Simulation summary

intermetallic Na9Sn4 (Cmcm); r²SCAN; volume: 28 Å^3/atom; vs measured: volume = 28.99 Å³/atom (diffraction)
ordered Sn0.75Ge0.25Se2 (P2/m); PBE+D3(BJ); volume: 25 Å^3/atom
tungsten molybdenum silicide (WMo2Si6) (C222), -0.8% [001] uniaxial strain; PBEsol; volume: 13 Å^3/atom
Tl2CdGeTe4 (I-42m), +2% [001] uniaxial strain; PET-MAD-S 1.6 (machine-learned potential); volume: 33 Å^3/atom; vs measured: unstrained Tl2CdGeTe4 (I-42m): volume = 31.08 Å³/atom (175 K, diffraction)
SrPbPI (Pmm2); vdW-DF-cx; volume: 43 Å^3/atom
RbSn2PCl6 (P4/mmm), (100) in-plane biaxial strain of +2.4%; PBEsol; volume: 31 Å^3/atom
B2 RuAl (Pm-3m); MACE-MPA-0 (machine-learned potential); volume: 14 Å^3/atom; vs measured: volume = 13.39 Å³/atom (diffraction)
gallium aluminum oxide (GaAlO3) (R32), ordered, space group R32, 75% unlike pairs; PBEsol; volume: 9 Å^3/atom